Simulation summary

Ti3VC2P2 (P3m1) by r2SCAN meta-GGA => lattice constant a 3.154 Å, lattice constant c 11.29 Å, density 4.790 g/cm³, mean distance to the nearest neighbour 2.222 Å
purple plague (AuAl2), uniaxial [110] strain of -1% by TM => density of states within about 0.2 eV of the Fermi level 0.303 states/eV per atom, mean Fermi velocity 10.82 10⁵ m/s, energy relative to the unstrained cell 0.391 meV/atom, uniaxial stress, positive in tension -0.788 GPa
Fe12Mn3Ni (Pm-3m) by GGA-PBEsol => volume 10.8 Å³ per atom
ZnPbHg4S2Se4 (Cm) by HSE06 hybrid DFT => energy of formation -0.38 eV per atom
AlGa3N2As2 (R3m) by r2SCAN meta-GGA => volume 16.7 Å³ per atom
CrCoNi6 (I4/mmm) by r2SCAN meta-GGA => net moment 0.60 μB per atom
Ruddlesden-Popper Ba2ZrO4, uniaxial [001] strain of +1% by HSE06 hybrid DFT => lattice constant a 4.176 Å, lattice constant c 13.55 Å, density 6.039 g/cm³, mean distance to the nearest neighbour 2.260 Å, shortest distance from O to its first shell of neighbours 2.088 Å, longest distance from O to its first shell of neighbours 2.120 Å [measured: unstrained Ba2ZrO4 (I4/mmm): a = 4.205, c = 13.587 Å (diffraction)]
ZnAl2O4 spinel (Fd-3m), +1% uniaxial strain along [110], other dimensions held by r2SCAN meta-GGA => mean electron mass 0.37 electron masses
Ni3AgCu2Al2 (R3m) by GGA-PBEsol => volume 12.2 Å³ per atom
CoAg (R-3m), (0001) biaxial strain, ε = +1.6% by GGA-PBEsol => calculated band gap 0.00 eV
Pt3Cu2Al (Cmmm) by GGA-PBEsol => lowest optical phonon at the zone centre (negative if imaginary) 76.20 cm⁻¹
C3H6CrN2O6 (P21/m), -1.5% biaxial strain in the (001) plane by rVV10 (remark: doubtful: the cell isn't fully relaxed) => hole mass (harmonic mean over directions) 4.692 m_e, energy relative to the unstrained cell 0.514 meV/atom, mean in-plane stress, positive in tension -0.445 GPa